DFT results

According to HSE06, a phosphorus dopant on a selenium site (P_Se) in Ag3AuSe2 (space group I4_132, No. 214) (substituted fraction x = 1/8) has a theoretical largest Eg near the Fermi energy of 0.626 eV and a theoretical HOMO-LUMO energy gap ΔEHL of 0.000 eV. When undoped Ag3AuSe2 (I4132) is measured, the band gap is 0.9 eV (powder, diffuse reflectance). According to GW (G0W0 from HSE06), K4IBrCl2F4 (space group Amm2) has a theoretical band gap of 5.91 eV. At the r2SCAN level, an antimony dopant on a silicon site (Sb_Si) (site 4 of 4) in NbW3Si8 (space group P4/mmm, No. 123) (substituted fraction x = 1/32) shows a substitution energy E_sub of 1.66 eV. At the BEEF-vdW level, YAgSnPbS4 (space group P2/m, No. 10) shows a G_Hill of 24.71 GPa, a polycrystalline Young's modulus (Hill) of 64.84 GPa, a Poisson's ratio (Voigt–Reuss–Hill average) of 0.312, a longitudinal acoustic velocity (polycrystalline average) of 4.042 km s⁻¹, a S-wave velocity of the polycrystalline material of 2.114 km s⁻¹ and a Debye temperature derived from elastic moduli of 242.6 K. According to PBEsol, a two-dimensional crystal of HfSe3 has a conduction band minimum below the vacuum level of 5.07 eV. According to PBEsol, a Pt2Te(0001) slab (space group P6_3/mmc, No. 194) (13.0-Å-thick slab) has a density of states within about 0.2 eV of the Fermi energy of 0.376 states/eV per atom. At the r2SCAN level, NaLiB12C2 (space group Pm, No. 6) shows a theoretical band gap of 1.61 eV. According to r2SCAN, the neutral aluminum vacancy (V_Al) (site 3 of 5) in Zn3GaAl12 (space group P4/mmm, No. 123) (32 atoms per supercell, pure elements as reference) has an E_form of 0.47 eV. According to r2SCAN+SOC, an arsenic dopant on a silicon site (As_Si) (9-fold site) in Nb5Si3 (space group Fmmm, No. 69) (substituted fraction x = 1/12) has a density of states within about 0.4 eV of the Fermi energy of 0.425 states/eV per atom. At the r2SCAN+SOC level, P substituting for N (next to 4 Al) in WMoAl2N4 (space group P3m1) (1 in 16) shows a substitution energy E_sub of 5.16 eV. At the r2SCAN level, CdSnGe2O7 (space group Imma, No. 74) shows a length of lattice vector a of 6.676 Å, a b-axis length of 7.027 Å and a c-axis length of 9.906 Å. At the rVV10 level, a tantalum dopant on a hafnium site (Ta_Hf) (13-fold site) in Hf3Te2 (space group I4/mmm, No. 139) (substituted fraction x = 1/15) shows a density of states within about 0.4 eV of the Fermi energy of 0.609 states/eV per atom. According to PBEsol, a gallium dopant on a tin site (Ga_Sn) in MgCu2SnTe4 (space group I-42m, No. 121) (substituted fraction x = 1/4) has a substitution energy E_sub of -0.33 eV. According to r2SCAN, the neutral barium vacancy (V_Ba) in BaY3Ru (space group P6_3/mmc, No. 194) (supercell size: 30 atoms) has a mean outward displacement of first-shell atoms from the defect site of -0.046 Å and a largest displacement magnitude among host-lattice atoms of 0.061 Å. At the PBEsol level, SrCa2Al (space group P4mm, No. 99) shows a cell volume per atom of 35.0 Å³/atom. According to LDA, Fe2Co2Al7 (space group C2/m, No. 12) has a density of states within about 0.4 eV of the Fermi energy of 0.609 states/eV per atom, a spin polarisation in the vicinity of the Fermi level of -22.31 % and a highest spin magnetic moment among all atomic sites of 1.461 Bohr magnetons.